DFT results

* AsGa$_4$In$_3$Sb$_6$ in #8: DFT-r2SCAN E$_f$ -0.23 eV per atom
* TiSn2Pt2Se10 in P3m1: r2SCAN0 (remark: doubtful) calculated minimum direct band gap 1.044 eV
* Ga$_3$Mn$_2$V in #123: DFT-r2SCAN average DOS within approximately ±0.4 eV of the Fermi level 0.537 states/eV per atom, largest local spin magnetic moment μ$_{spin}$ 3.266 Bohr magnetons
* TiSi2-type Al$_2$Ru, (001)-plane biaxial strain: -1%: DFT-r2SCAN energy difference ΔE with respect to the unstrained lattice 3.440 meV per atom, mean in-plane stress (negative in compression) -4.110 GPa
* F$_7$K$_3$Mg$_2$ in #139, (001)-plane biaxial strain: -2%: DFT-PBEsol directional harmonic mean hole mass ⟨1/m$_h$*⟩⁻¹ 3.322 m_0, energy difference ΔE with respect to the unstrained lattice 5.472 meV per atom, mean in-plane stress (negative in compression) -2.880 GPa
* MgPbSn$_2$Te$_4$ in #10: BEEF-vdW Debye temperature from elastic constants 197.2 K
* USbBi in P4/nmm: DFT-r2SCAN volume per atom 29.7 Å3/atom
* Rh$_3$Ti$_2$ in #71: PET-MAD-S 1.6 (machine-learned potential) K$_0$ 177 GPa
* Y4N3 in R-3m, at 4 GPa: DFT-r2SCAN average DOS within approximately ±0.2 eV of the Fermi level 0.238 states/eV per atom
* FePt$_3$ in #139, (001)-plane biaxial strain: -0.75%: PBEsol+DMFT calculated band gap E$_g$ 0.00 eV
* AgCl$_6$FrKLa in #216: SCAN E$_f$ -2.10 eV per atom
* ErFeGa5 in P4/mmm: DFT-HSE06 average DOS within approximately ±0.2 eV of the Fermi level 0.276 states/eV per atom, electron spin polarization in an energy window around E$_F$ -11.45 %, largest local spin magnetic moment μ$_{spin}$ 2.986 Bohr magnetons
* MnS$_2$ (manganese disulfide) in #164: rev-vdW-DF2 average DOS within approximately ±0.2 eV of the Fermi level 0.507 states/eV per atom, mean magnitude of the group velocity on the Fermi surface 2.501 10⁵ m/s, electron spin polarization in an energy window around E$_F$ -25.32 %, largest local spin magnetic moment μ$_{spin}$ 2.734 Bohr magnetons, MAE (positive for easy axis) -0.033 meV per atom, E$_{MCA}$/V (easy axis positive) -0.312 MJ/m³ [measured: MnS2 (Pa-3): ordered moment 5 μB (for Mn, 4.2 K)]
* Al7P6Sb in R3m: GFN1-xTB (tight binding) volume per atom 21.9 Å3/atom
* Fe4NiGa2 in R-3m, +1.5% biaxial strain in the (0001) plane: PET-OMat-S (machine-learned potential) volume per atom 12.3 Å3/atom
* B$_4$CCl$_6$O in #160, at a pressure of 2 GPa: HSE06+D3 length of lattice vector a 10.59 Å, c-axis length 7.176 Å, mass density 2.029 g/cm^3, ⟨d$_{NN}$⟩ 1.606 Å, shortest center-to-vertex distance in the Cl coordination polyhedron 1.736 Å, largest Cl–ligand distance in the first coordination shell 1.742 Å [measured: B4CCl6O (R3m) at ambient pressure: a = 11.15, c = 7.586 Å (292 K, diffraction)]
* Au$_2$CuMg$_3$Y$_3$ in #189, (11-20)-plane biaxial strain: -1.2%: DFT-PBEsol average DOS within approximately ±0.2 eV of the Fermi level 0.773 states/eV per atom, energy difference ΔE with respect to the unstrained lattice 1.981 meV per atom, mean in-plane stress (negative in compression) -1.281 GPa
* InSb (indium antimonide) in #53, +3% strain applied along the [001] axis: rSCAN average DOS within approximately ±0.4 eV of the Fermi level 0.523 states/eV per atom
* Al$_5$Cu$_2$Ni$_2$Rh in #99: DFT-PBEsol (remark: without LO-TO splitting) maximum zone-center phonon frequency (no LO-TO splitting) 386 cm^-1
* AgBa$_2$CuSb$_2$ in #187, -1% strain applied along the [11-20] axis: DFT-HSE06 volume per atom 30.7 Å3/atom
* orthorhombic lead chloride, +1.5% shear, axes [010] and [100]: mTASK directional harmonic mean hole mass ⟨1/m$_h$*⟩⁻¹ 2.119 m_0
* Ni$_4$Pb$_4$Y$_3$ in #71: r2SCAN+rVV10 volume per atom 20.4 Å3/atom
* GeMg$_8$O$_{16}$Si$_3$ in #6: DFT-PBEsol E$_f$ -2.80 eV per atom
* Al$_5$GeMn$_6$ in #65: DFT-r2SCAN net spin moment 1.37 Bohr magnetons per atom
* Pt$_3$Ta$_4$Ti in #65: DFT-r2SCAN length of lattice vector a 7.658 Å, unit cell dimension b 8.420 Å, c-axis length 4.108 Å, mass density 17.01 g/cm^3, ⟨d$_{NN}$⟩ 2.785 Å
* LaNaNi$_6$O$_8$ in #148: DFT-r2SCAN net spin moment 0.00 Bohr magnetons per atom
* Pb5CdSeTe5 in P3m1: SCAN+rVV10 directional harmonic mean hole mass ⟨1/m$_h$*⟩⁻¹ 0.235 m_0
* Ge$_3$IrPt$_5$ in #38: PET-OMat-S (machine-learned potential) K$_0$ 172 GPa
* C$_{14}$H$_{18}$Ag$_2$Cl$_4$P$_2$ in #12: HSE06+D3(BJ) (remark: doubtful: it includes the strain energy of another functional's geometry) E$_f$ -0.10 eV per atom
* NbSi$_4$Ti in #22, -3.6% uniaxial deformation along [010], cell otherwise fixed: DFT-r2SCAN ⟨d$_{NN}$⟩ 2.529 Å, shortest center-to-vertex distance in the Nb coordination polyhedron 2.572 Å, largest Nb–ligand distance in the first coordination shell 2.726 Å
* In2Si2O7 in C2/m: DFT-PBEsol wavenumber of the lowest-lying optical phonon at the Brillouin zone centre (negative if imaginary) 106.9 cm^-1, average high-frequency dielectric constant 3.469, long-wavelength refractive index n$_∞$ averaged over polarisation directions 1.863
* As$_2$S$_3$ (arsenic trisulfide) in #62: HSE06+D3(BJ) calculated minimum direct band gap 1.925 eV [measured: As2S3 (phase not stated): smallest direct gap 2.9 eV (single crystal, optical absorption and reflectivity)]